DFT results

When Cl incorporated on the S sublattice in MnS in R$\bar{3}$m (substituted fraction x = 1/14) is calculated with PBEsol, the lattice constant a is 3.561 Å, the lattice constant c is 8.689 Å, the mean distance from the doped site to its 6 nearest neighbours is 2.739 Å and the change in volume per atom is -0.261 %.
When PtZn2 in Fm-3m is calculated with r²SCAN, the lattice constant a is 5.906 Å.
We ran PBE+D3(BJ) on Sb incorporated on the S sublattice in Cu$_{2}$STe in P4mm (25% Sb doping) and found that its lattice constant a is 3.672 Å, its lattice constant c is 5.622 Å and its mean distance from the doped site to its 4 nearest neighbours is 2.636 Å.
When TiNbC$_{2}$ in R$\bar{3}$m is calculated with PBEsol, the lattice constant a is 3.097 Å, the lattice constant c is 15.13 Å, the density is 6.535 g/cm³, the mean distance to the nearest neighbour is 2.179 Å and the shortest distance between two atoms is 2.170 Å.
When Cd incorporated on the Al sublattice in AlBN$_{2}$ in Pmc2$_{1}$ (substituted fraction x = 1/8) is calculated with r²SCAN, the lattice constant a is 2.815 Å, the lattice constant b is 5.096 Å, the lattice constant c is 4.608 Å, the mean distance from the doped site to its 4 nearest neighbours is 2.100 Å and the change in volume per atom is 2.750 %.
When In$_{4}$PAs$_{2}$Sb in P3m1 is calculated with r²SCAN, the lattice constant a is 4.352 Å and the lattice constant c is 14.35 Å.
We ran PBE on Ruddlesden–Popper Cs2CdCl4 in I4/mmm and found that its lattice constant a is 5.384 Å, its lattice constant c is 17.11 Å, its density is 3.482 g/cm³, its mean distance to the nearest neighbour is 2.899 Å and its mean distance from Cl to its nearest neighbour is 2.655 Å. Experimentally, it has a = 5.26, c = 16.88 Å (diffraction).
When Sb incorporated on the Si sublattice (next to 2 Mo, 6 Si, 3 Ti and 1 W) in Ti$_{2}$WMoSi$_{4}$ in Pmm2 (25% Sb doping) is calculated with r²SCAN, the lattice constant a is 3.248 Å, the lattice constant b is 7.641 Å, the lattice constant c is 5.153 Å, the mean distance from the doped site to its 12 nearest neighbours is 2.939 Å and the change in volume per atom is 9.224 %.
We ran r²SCAN on RuPtAl2 in Fm-3m and found that its lattice constant a is 6.007 Å.
We ran PBEsol on InScO$_{3}$ in R3c and found that its lattice constant a is 5.402 Å, its lattice constant c is 14.42 Å, its density is 5.682 g/cm³, its mean distance to the nearest neighbour is 2.071 Å and its shortest distance between two atoms is 2.057 Å.
When Ca incorporated on the Li sublattice in LiC in Immm (-1% (001) epitaxial strain, dopant fraction 1/32) is calculated with PBE, the lattice constant a is 3.592 Å, the lattice constant b is 4.782 Å, the lattice constant c is 5.485 Å, the mean distance from the doped site to its 7 nearest neighbours is 2.532 Å and the change in volume per atom is 1.816 %.
We ran PBE+D3(BJ) on Br substituting for S (next to 1 Cu and 3 Ga) in CuGaS2 in Pmn21 (1 in 16) and found that its lattice constant a is 3.875 Å, its lattice constant b is 7.518 Å, its lattice constant c is 5.275 Å, its mean distance from the doped site to its 4 nearest neighbours is 2.722 Å and its change in volume per atom is 2.907 %.
We ran PBEsol on Fe$_{3}$PtPdNi in Pm and found that its lattice constant a is 3.700 Å, its lattice constant b is 3.686 Å, its lattice constant c is 5.802 Å, its density is 11.68 g/cm³, its mean distance to the nearest neighbour is 2.557 Å and its mean distance from Pt to its 12 nearest neighbours is 2.620 Å.
We ran PBE+D3(BJ) on NbSnS$_{4}$ in P2/m and found that its lattice constant a is 5.603 Å, its lattice constant b is 3.507 Å, its lattice constant c is 6.448 Å, its density is 4.455 g/cm³, its mean distance to the nearest neighbour is 2.494 Å and its β of the conventional cell is 90.70 °.
We ran PBEsol on Ni incorporated on the Cu sublattice in TiCuAl$_{4}$ in I4/mmm (substituted fraction x = 1/4) and found that its lattice constant a is 6.326 Å, its lattice constant c is 5.444 Å, its mean distance from the doped site to its 10 nearest neighbours is 2.612 Å and its change in volume per atom is -0.631 %.
When Sn$_{3}$Ge$_{5}$ in P3m1 is calculated with PBE, the lattice constant a is 4.289 Å and the lattice constant c is 14.28 Å.
We ran r²SCAN on In2Ga3As5 in Cm and found that its lattice constant a is 13.67 Å, its lattice constant b is 4.127 Å, its lattice constant c is 10.13 Å, its density is 5.417 g/cm³, its mean distance to the nearest neighbour is 2.491 Å and its β of the conventional cell is 119.3 °.
We ran LDA on Mg$_{4}$SSe$_{3}$ in R3m and found that its lattice constant a is 4.106 Å and its lattice constant c is 40.29 Å.
When P incorporated on the S sublattice (5-fold site) in Ba$_{2}$CuHgS$_{4}$ in P4/mmm (substituted fraction x = 1/16) is calculated with r²SCAN, the lattice constant a is 4.561 Å, the lattice constant c is 11.11 Å, the mean distance from the doped site to its nearest neighbour is 2.344 Å and the change in volume per atom is -1.412 %.
When Si incorporated on the As sublattice (site 2 of 6) in In$_{2}$GaAs$_{3}$ in P3m1 (substituted fraction x = 1/18) is calculated with PBEsol, the lattice constant a is 4.178 Å, the lattice constant c is 20.87 Å, the mean distance from the doped site to its 4 nearest neighbours is 2.538 Å and the change in volume per atom is -0.377 %.
We ran PBE on Al incorporated on the Si sublattice in thortveitite (Sc$_{2}$Si$_{2}$O$_{7}$) in C2/m (substituted fraction x = 1/6) and found that its lattice constant a is 6.443 Å, its lattice constant b is 8.714 Å, its lattice constant c is 4.825 Å, its mean distance from the doped site to its 4 nearest neighbours is 1.777 Å and its change in volume per atom is 1.458 %.
We ran PBEsol on Cd substituting for In (site 3 of 3) in In3Ga2Sb5 in R3m (16.7% Cd) and found that its lattice constant a is 4.474 Å, its lattice constant c is 55.41 Å, its mean distance from the doped site to its 4 nearest neighbours is 2.786 Å and its change in volume per atom is -0.638 %.
When HgZnSTe in P3m1 is calculated with PBEsol, the lattice constant a is 4.228 Å and the lattice constant c is 13.78 Å.
We ran r²SCAN on wurtzite ZnSe in P6$_{3}$mc and found that its lattice constant a is 3.998 Å, its lattice constant c is 6.570 Å, its density is 5.270 g/cm³, its mean distance to the nearest neighbour is 2.452 Å and its shortest distance between two atoms is 2.452 Å. In the lab, it shows a = 4 Å (wurtzite, metastable phase) and a density of 5.266 g/cm³ (wurtzite).
We ran rVV10 on WMoTe$_{4}$ in P$\bar{6}$m2 and found that its lattice constant a is 3.598 Å and its lattice constant c is 14.24 Å.
When Sn$_{2}$GeSi in C2/m is calculated with PBE, the lattice constant a is 14.19 Å, the lattice constant b is 4.307 Å, the lattice constant c is 7.583 Å, the density is 4.921 g/cm³, the mean distance to the nearest neighbour is 2.554 Å and the β of the conventional cell is 99.89 °.
When In$_{3}$GaSe$_{4}$ in P3m1 is calculated with PBE+D3(BJ), the lattice constant a is 3.955 Å and the lattice constant c is 16.55 Å.
We ran r²SCAN on S substituting for N (site 1 of 4) in Mg2GeSiN4 in Pc (6.25% S) and found that its lattice constant a is 5.152 Å, its lattice constant b is 6.610 Å, its lattice constant c is 5.540 Å, its mean distance from the doped site to its 2 nearest neighbours is 2.206 Å and its change in volume per atom is 5.819 %.
When AlBr$_{3}$ in C2/m is calculated with PBE+D3(BJ), the lattice constant a is 6.338 Å, the lattice constant b is 10.97 Å, the lattice constant c is 6.572 Å, the density is 4.079 g/cm³, the mean distance to the nearest neighbour is 2.509 Å and the β of the conventional cell is 108.2 °. Experimentally, AlBr3 (P21/c) has a density of 3.2 g/cm³ (given as relative density).
When Br incorporated on the S sublattice (site 1 of 3) in Pb$_{4}$SnS$_{5}$ in R$\bar{3}$m (6.67% Br doping) is calculated with PBE, the lattice constant a is 4.241 Å, the lattice constant c is 52.78 Å, the mean distance from the doped site to its 6 nearest neighbours is 3.210 Å and the change in volume per atom is 2.111 %.
When CaGaGeH in P3m1 is calculated with PBE, the lattice constant a is 4.165 Å and the lattice constant c is 4.810 Å. In the lab, it shows a = 4.151, c = 4.8 Å (diffraction).
When Au incorporated on the Pt sublattice in AgPtCu in P3m1 (25% Au doping) is calculated with PBEsol, the lattice constant a is 2.760 Å, the lattice constant c is 6.633 Å, the mean distance from the doped site to its 12 nearest neighbours is 2.768 Å and the change in volume per atom is 1.546 %.